Computed values

[DFT-HSE06] MoLuO4Cl (#2): theoretical direct band gap = 4.565 eV
[DSH] K2ClBr (#166): theoretical direct band gap = 7.884 eV
[HSE06+D3(BJ)] GeS2 (germanium disulfide) (#137): theoretical direct band gap = 2.550 eV
[DFT-PBEsol] Zn3CdMgS5 (#160), uniaxial strain ∥ [1-100]: -2%: theoretical direct band gap = 1.565 eV
[DFT-PBEsol] ZnHgBe2Te4 (#8): theoretical direct band gap = 1.124 eV
[DFT-HSE06] Ga2Al4P3Bi3 (#115): theoretical direct band gap = 0.559 eV
[RS-DDH] Zn4CdS5 (#160), under +5.4% shear between [0001] and [11-20]: theoretical direct band gap = 2.900 eV [experimental value: Zn4CdS5 (alloy, F-43m): band gap 3.25 eV (film, 190 nm, optical absorption)]
[DFT-HSE06] Hg3MgSeTe3 (#160), -1.6% (0001) biaxial strain: theoretical direct band gap = 0.175 eV, energy difference ΔE with respect to the unstrained lattice = 4.144 meV atom⁻¹, mean in-plane stress σ∥ (positive = tensile) = -1.251 GPa
[DFT-HSE06] LiCsI2 (#129), uniaxial strain ∥ [001]: +3%: theoretical direct band gap = 4.937 eV
[DFT-HSE06] GaKTe2 (#122): theoretical direct band gap = 2.183 eV
[r²SCAN50] ZnSiN2 (zinc silicon nitride) (#122): theoretical direct band gap = 7.722 eV
[HISS] Al3InN2P2 (#156): theoretical direct band gap = 0.887 eV, harmonic average of the effective mass of holes over crystal directions = 0.420 m₀, VRH shear modulus G = 61.73 GPa, isotropic Young's modulus in the Voigt–Reuss–Hill (VRH) scheme = 159.1 GPa, elastic stiffness c11 = 203.7 GPa, elastic stiffness c12 = 84.23 GPa
[TASK] PbSnGe2Si8 (#1), +2.4% (010) biaxial strain: theoretical direct band gap = 0.908 eV
[DFT-r2SCAN] high-pressure clinoenstatite (magnesium metasilicate) (#15), -1.5% (001) biaxial strain: theoretical direct band gap = 5.752 eV [experimental value: unstrained MgSiO3 (enstatite, Pbca): band gap 8.8 eV (300 K, normal-incidence specular reflectance)]
[DFT (LDA)] MgKRbO2 (#107): theoretical direct band gap = 0.801 eV
[ωB97X] MgCaSe2 (#166), at the lattice parameters of CaMgS2: theoretical direct band gap = 9.032 eV
[SOGGA] Sr2NH (strontium nitride hydride) (#160): theoretical direct band gap = 1.783 eV
[PBEsol+D3(BJ)] wurtzite-stannite CdCu2SiS4, pressure: 10 GPa: theoretical direct band gap = 1.395 eV [experimental value: CdCu2SiS4 (orthorhombic, Pmn21) at ambient pressure: band gap 2.45 eV]
[DFT-HSE06] AlRbPH (#186): theoretical direct band gap = 3.451 eV
[GW (G0W0 from HSE06)] AlSiTe3 (#12): theoretical direct band gap = 2.045 eV
[EV93] HgMgTe2 (#122), pressure: 1 GPa: theoretical direct band gap = 1.339 eV
[mBJ] PtS2 (platinum disulfide) (#227): theoretical direct band gap = 1.955 eV
[HISS] BaSiF6 (barium hexafluorosilicate) (#225), +3% (001) biaxial strain: theoretical direct band gap = 9.828 eV
[r²SCAN0] BiHgOSe (#5): theoretical direct band gap = 3.012 eV
[HSE12] double perovskite cesium sodium yttrium chloride: theoretical direct band gap = 7.039 eV
[DFT-HSE06] AlB2N3 (#36), ε_biax = +3% in the (001) plane, all other strains zero: theoretical direct band gap = 5.635 eV
[HISS] TlAlK2I6 (#146), at the lattice parameters of K2ScTlI6: theoretical direct band gap = 3.270 eV
[DFT-r2SCAN] Zn2HgMgS4 (#121), at the lattice parameters of MgHgZn2Se4: theoretical direct band gap = 1.564 eV
[DFT-HSE06] Al2Ga2In3Sb7 (#160): theoretical direct band gap = 0.562 eV
[PBE0] Pb5S4Te (#166), ε_biax = +2% in the (11-20) plane, all other strains zero: theoretical direct band gap = 1.591 eV, energy difference ΔE with respect to the unstrained lattice = 8.426 meV atom⁻¹, mean in-plane stress σ∥ (positive = tensile) = 2.292 GPa
[HSE12s] BeZn2STe2 (P63mc), -1.5% biaxial strain in the (11-20) plane: theoretical direct band gap = 1.505 eV
[DFT-HSE06] SrCa2P2 (P-3m1): theoretical direct band gap = 2.757 eV, harmonic average of the effective mass of holes over crystal directions = 0.655 m₀